With HSE06, as a correction to r2SCAN+rVV10, we obtain for the (100) surface of PbTiO₄ (Pca2₁, no. 29) an ionization energy (HSE06) of 8.32 eV and an EA (HSE06) of 5.82 eV.

Calculations on Sr2MgWO6 (I4/m) with a hybrid's calculation of manganese's light (HSE06 ΔSCF on r2SCAN+U's structure, scaled to measurement) (remark: relaxed in a mixed state, so perhaps too high) yield a Mn²⁺ emission energy of 1.37 eV.

Calculations on VReSi₄ (P6₄22, no. 181) with r2SCAN yield a net magnetic moment μ of 0.0 μ_B/atom.

With r2SCAN+rVV10, we obtain for Cs₂Rb₂CaIn₂As₄ (Pccm, no. 49) a modulus of elasticity in shear of 8 GPa and an elastic modulus (E) of 20 GPa.

With r2SCAN, we obtain for ScZrPd₂ (Fm-3m, no. 225) an enthalpy of formation of -0.7 eV atom⁻¹.

With r2SCAN, we obtain for Ca₂NiAu (Amm2, no. 38) an enthalpy of formation of -0.4 eV atom⁻¹.

With r2SCAN, we obtain for the (001) surface of Ir₆Pt₂B₈Br₃ (P-1, no. 2) a surface energy γ of 0.0 J m⁻².

Calculations on LiHfPtGa (F-43m, no. 216) with r2SCAN+rVV10 yield a mean atomic volume of 15 Å3/atom.

Calculations on CaV₃O₄ (Cmmm, no. 65) with r2SCAN+U yield a mean atomic volume of 11 Å3/atom.

Calculations on H at an interstitial site in Be₂SiC₂ (Pmm2, no. 25) with r2SCAN yield an interstitial hydrogen binding energy of -2.09 eV, a relaxation volume Ω_rel of an interstitial hydrogen atom of 2.3 Å3 and a total magnetic moment of the cell with one extra H atom relative to the pristine cell of 0.00 Bohr magnetons.

With HSE06, we obtain for LiZn₈Al₂₁Te₄₀ (P-4, no. 81) a net magnetic moment μ of 0.0 μ_B/atom.

With r2SCAN, we obtain for SrAu₂SiS₄ (I222, no. 23) a modulus of elasticity in shear of 10 GPa and an elastic modulus (E) of 26 GPa.

With r2SCAN, we obtain for CeCo₂Si₂ (I4/mmm, no. 139) a largest atom-resolved magnetic moment of 0.73 Bohr magnetons, a magnetic polarization J of 0.07 T and a Fermi-level spin polarization magnitude of 12 %.

Experiment gives AgAlSe2 (I-42d) a density of 5.07 g/cm³ (chalcopyrite, X-ray). With r2SCAN, we obtain for chalcopyrite AgAlSe2 (I-42d) a crystal density of 4.95 g/cm³, a ΔE vs. competing phases of -50 meV per atom and an atomisation energy per atom of 3.62 eV atom⁻¹.

With r2SCAN+U+rVV10, we obtain for LuCu₂O₄ (I4₁/a, no. 88) a largest atom-resolved magnetic moment of 0.64 Bohr magnetons.

Calculations on the (001) surface of RbNaLi₆Si₈O₂₀ (C2/m, no. 12) with DD-RSH-CAM, as a correction to r2SCAN+rVV10 yield a depth of the valence band maximum below the vacuum level from DD-RSH-CAM of 8.08 eV and an EA (DD-RSH-CAM) of -0.95 eV.

With r2SCAN, we obtain for Ni₉Te₈ (P-6m2, no. 187) a net magnetic moment μ of 0.0 μ_B/atom.

Calculations on the (100) surface of Sc₃Ag₂Zn₂ (Immm, no. 71) with r2SCAN yield a surface energy γ of 1.3 J m⁻².

With r2SCAN+U, we obtain for Co₂F₅ (C2/c, no. 15) a largest atom-resolved magnetic moment of 3.10 Bohr magnetons, a magnetic polarization J of 0.00 T and an energy gain of the FM state over the most stable alternative spin configuration of -66.9 meV per magnetic atom.

Calculations on the (110) surface of YMgAu₂Sn₂ (P-4m2, no. 115) (slab: large) with RPBE yield an Ead of H using RPBE of 0.16 eV, a RPBE Ead(CO) of -0.64 eV and a RPBE adsorption energy difference ΔE_H − ΔE_CO of 0.80 eV.

With r2SCAN, we obtain for orthorhombic LaTaO₄ a crystal density of 7.76 g/cm³, a ΔE vs. competing phases of -49 meV per atom and an atomisation energy per atom of 7.39 eV atom⁻¹.

Calculations on RhTi₂₃O₄₈ (Cm, no. 8) with r2SCAN+U (remark: the magnetic order is undecided) yield a net magnetic moment μ of 0.0 μ_B/atom.

With r2SCAN, we obtain for the (411) surface of Ti₄TaGe₃ (I4/mcm, no. 140) an electron work function of 4.0 eV.

Calculations on MgZnSe₂ (Pmc2₁, no. 26) with HSE06 yield a calculated direct band gap of 2.96 eV.